First-principles data

ZnMn<sub>3</sub>F<sub>8</sub> [P-42m, No. 111] (-1.2% axial strain in the [001] direction) was studied in GGA-PBEsol (remark: doubtful), where its computed E<sub>g</sub> equals 1.72 eV. PbBr<sub>2</sub> [P4<sub>2</sub>/mnm, No. 136] was studied in GW (G0W0@PBE), where its computed E<sub>g</sub> equals 3.74 eV. When PbBr2 (Pnma) is measured, the band gap is 4.1 eV (8 K, two-photon excitation spectroscopy). Within AM05, cubic perovskite ZrBaO<sub>3</sub> ((110) plane strained biaxially by +1%) is found to have a computed E<sub>g</sub> of 3.03 eV. Experiment gives unstrained ZrBaO3 (cubic perovskite, Pm-3m) a band gap of 5.3 eV. Within GFN1-xTB (tight binding), Ti<sub>3</sub>LiS<sub>6</sub> [P-3m1, No. 164] ((0001) plane strained biaxially by +2%) (remark: doubtful: it relaxed to a cell whose proportions differ from the given one's by over 8%) is found to have a computed E<sub>g</sub> of 0.00 eV.